DFT results

SnZnEu (P6₃/mmc) | DFT-r2SCAN | maximum local magnetic moment: 6.87 μ_B | magnetisation μ0M: 1.04 T | magnitude of the spin polarisation of the Fermi-level density of states: 91 % | magnetic energy difference ΔE = E_other − EFM (lowest-energy other order): 11 meV per magnetic atom
CaAu2Ge2 (I4/mmm) | DFT-r2SCAN | net magnetic moment μ: 0.00 μB/atom
MnNi₂Li₃O₆ (C2) | r2SCAN+U | net magnetic moment μ: 0.50 μB/atom
LiAlP2S6 (P312) | r2SCAN+rVV10 | ΔEf: -0.75 eV per atom
SrCuMnF7 (C2/c) | DFT-r2SCAN | transport spin polarization for the optimal current direction: 0.0 % | maximal altermagnetic spin-splitting energy: 0.00 eV | average altermagnetic spin splitting: 0.000 eV | stabilization energy of the best altermagnetic state over the best non-altermagnetic state: -9.8 meV per magnetic atom
MnLi₂P (P4/nmm) | DFT-r2SCAN | atomic volume: 17.8 Å³/atom
Cu₃ZnO₈As (R3m) | DFT-r2SCAN | maximum local magnetic moment: 0.94 μ_B | magnetisation μ0M: 0.00 T | magnetic energy difference ΔE = E_other − EFM (lowest-energy other order): -30 meV per magnetic atom
NiCa₈ (P6̄m2) | DFT-r2SCAN | atomic volume: 38.8 Å³/atom
SrZnSi2O6 (C2/c) | DFT-PBE | theoretical density: 4.19 g/cm3 | signed distance to the hull of all other phases (positive above): 51 meV per atom | E_coh: 5.65 eV per atom
Sn₂NaRbO₃ (R32) | DFT-r2SCAN | atomic volume: 20.8 Å³/atom
TlPF6 (R-3m) | r2SCAN+rVV10 | atomic volume: 14.1 Å³/atom [experimental value: TlPF6 (Pa-3): volume = 15.64 Å³/atom (diffraction)]
FeMnLi₂O₄ (P4̄2₁m) | r2SCAN+U | theoretical density: 4.29 g/cm3
FeCsF₅ (P4/m) | r2SCAN+U | net magnetic moment μ: 0.00 μB/atom
CsCd4P3 (P4/mmm) | HSEsol | ΔEf: -0.24 eV per atom
orthorhombic BiNiO3 (Pnma) | r2SCAN+U | theoretical density: 9.09 g/cm3 | signed distance to the hull of all other phases (positive above): 53 meV per atom | electronic density of states at the Fermi level N(EF): 0.41 per eV per atom
CsSbP₂O₇ (P312) | DFT-r2SCAN | ΔEf: -2.11 eV per atom